{"compound": "Sc8FeRuCo2", "space_group": "P21212", "system": "superlattice period 2 + 2", "method": "r2SCAN", "atomic volume [Å³/atom]": 18.8}
{"compound": "Sr6Sn2O", "space_group": "P-3m1", "method": "PBEsol", "atomic volume [Å³/atom]": 30.9}
{"compound": "HfSb2", "space_group": "P4/nmm", "method": "HSE06", "atomic volume [Å³/atom]": 24.0, "observed": "HfSb2 (Pnnm): volume 24.00 Å³/atom (diffraction)"}
{"compound": "Sr2MnZnO2S2", "space_group": "P3m1", "method": "PET-OMat-S (machine-learned potential)", "atomic volume [Å³/atom]": 20.3}
{"compound": "chalcopyrite AgInS2", "space_group": "I-42d", "method": "PBEsol", "atomic volume [Å³/atom]": 23.8, "observed": "volume 24.16 Å³/atom (diffraction)"}
{"compound": "InTe (indium monotelluride)", "space_group": "P63/mmc", "method": "WC", "atomic volume [Å³/atom]": 29.4, "observed": "InTe (Fm-3m): volume 29.22 Å³/atom (diffraction)"}
{"compound": "Fe6AlCd", "space_group": "P-4m2", "system": "superlattice period 2 + 2", "method": "PBEsol", "atomic volume [Å³/atom]": 12.4}
{"compound": "beta-Ti3Au", "space_group": "Pm-3n", "method": "PBEsol", "atomic volume [Å³/atom]": 16.0, "observed": "volume 16.54 Å³/atom (diffraction)"}